First-principles data

SOGGA run on Au5Ag (P4/mmm) finished: volume = 17 A^3/atom
HSE run on ScCuO2 (C2/m) finished: volume = 13 A^3/atom; vs expt.: ScCuO2 (P63/mmc): volume 12.78 Å³/atom (11 K, diffraction)
HSE run on GeCu2O4 (Fddd), +2% (110) biaxial strain (remark: without LO-TO splitting) finished: ω_max(Γ) = 807 cm^-1
HISS run on ScZrPSe (R3m) finished: DOS within ~0.2 eV of EF = 0.190 states/eV per atom, average Fermi velocity = 3.919 10⁵ m/s
rSCAN run on NbAl7 (Fm-3m) finished: DOS within ~0.2 eV of EF = 0.553 states/eV per atom
GW (G0W0@HSE06) run on Ag2In2TeSe3 (C2) finished: calculated band gap Eg = 1.0 eV
GGA-PBEsol run on NbTaMo4 (Cmmm), under +1.5% shear between [100] and [001] finished: lowest ω_opt(Γ) (< 0 if imaginary) = 162.2 cm^-1
PBEsol+DMFT run on YNi2P2 (P-3m1), in the ScNi2P2 lattice finished: maximum dynamically screened moment of a d shell in the paramagnetic state = 0.068 μB, largest instantaneous d-shell magnetic moment = 1.015 μB, quasiparticle mass enhancement 1/Z = 1.167